- PdCuSn (space group I4/mmm): PBEsol (remark: without LO-TO splitting) top zone-centre optical mode 210 cm^-1
- CoPdNiSi6 (space group P3m1, #156), neutral palladium antisite on the nickel site, 36 atoms per supercell: r2SCAN density of states within about 0.4 eV of the Fermi energy 0.168 states/eV per atom
- BaMg2Au(11-20) surface (space group R3m, #160), 7.2 Å slab: r2SCAN+SOC E_vac − E_F 2.51 eV
- Pd3In2As(010) surface (space group Cmc21, #36), 10.2 Å slab: HSE06 density of states within about 0.2 eV of the Fermi energy 0.450 states/eV per atom
- Tl2HgGeTe4(100) surface (space group I-42m, #121), 12.5 Å slab: TASK calculated min. direct gap 1.204 eV
- FeGa (space group R-3m, #166), substitutional gold on the iron site (site 1 of 3), sublattice concentration 1/13: r2SCAN ΔE_sub 1.63 eV
- CaRh2Ge2(100) surface (space group P4/nmm, #129), 4.2 Å slab: HSE06 E_vac − E_F 3.93 eV
- NaVF4(001) surface (space group P21/c, #14), 3.7 Å slab: HISS highest spin magnetic moment among all atomic sites 1.596 μ_B
- W2SnS4Se2 (space group P1, #1), substitutional arsenic on the sulfur site (site 4 of 4), sublattice concentration 1/16: r2SCAN+rVV10 ΔE_sub 1.69 eV
- InGeTe3(100) surface (space group P21/m, #11), 11.1 Å slab: SOGGA E_vac − E_F 4.64 eV
- Sr2MnO3F (space group P4/nmm, #129): PBEsol (remark: not the ground state) density of states within about 0.4 eV of the Fermi energy 0.163 states/eV per atom, spin polarisation of the electronic states near the Fermi level 91.33 %, G_Hill 48.92 GPa, E_VRH 128.3 GPa, C11 187.2 GPa, C12 79.18 GPa
- LiBaP(11-20) surface (space group P-6m2, #187), 13.1 Å slab: HISS ionisation energy 3.09 eV
- ScHfGe4 (space group Amm2, #38): HSE06 density of states within about 0.2 eV of the Fermi energy 0.243 states/eV per atom
- In4GaAs2Sb3 (space group I-4m2, #119): PBEsol C44 29.15 GPa, Poisson's ratio (Voigt–Reuss–Hill average) 0.299, Vickers hardness (empirical model) 3.392 GPa, v_L (polycrystal) 3.725 km s⁻¹, transverse elastic wave velocity in the polycrystal 1.995 km s⁻¹, θ_D from elastic constants 211.8 K
- Ti3Ag3S8 (space group R-3m, #166), neutral titanium antisite on the silver site (4-fold site), 28 atoms per supercell: GAM density of states within about 0.4 eV of the Fermi energy 0.503 states/eV per atom
- CsMnBiCl6(11-20) surface (space group P312, #149), 13.7 Å slab: HISS ionisation energy 7.94 eV
- Ca2LaN2 (space group R-3m, #166): r2SCAN volume per atom 22.3 Å^3/atom
- TbAl3B4O12 (space group R32), Cl substituting for O (site 1 of 3), 1 in 24: r2SCAN ΔE_sub 6.94 eV
- MgLaNiAl(110) surface (space group Cmc21, #36), 7.9 Å slab: r2SCAN E_vac − E_F 4.05 eV
- FePt (space group Pmma, #51): TASK density of states within about 0.4 eV of the Fermi energy 0.698 states/eV per atom, highest spin magnetic moment among all atomic sites 3.365 μ_B; vs measured: FePt (P4/mmm): ordered moment = 2.8 μB (for Fe)
- Al2MnWO8 (space group Cmmm, #65), neutral manganese antisite on the aluminum site, 48 atoms per supercell: r2SCAN average outward displacement of the defect's nearest neighbors 0.042 Å, largest host-atom relaxation distance 0.079 Å
- W3MoSe7Te (space group Pm, #6), substitutional antimony on the selenium site (site 5 of 7), sublattice concentration 1/28: HSE06+D3(BJ) (remark: doubtful: the cell isn't fully relaxed) ΔE_sub 2.33 eV
- Y6Rh5Ga(001) surface (space group Immm, #71), 7.2 Å slab: vdW-DF-C09 density of states within about 0.2 eV of the Fermi energy 0.732 states/eV per atom
- Mg2Cd2SeTe3 (space group C2, #5), neutral magnesium vacancy defect (next to 1 Se and 3 Te), 32-site supercell, all Δμ = 0 relative to the elemental phases: PET-OMat-S (machine-learned potential) defect formation energy 3.50 eV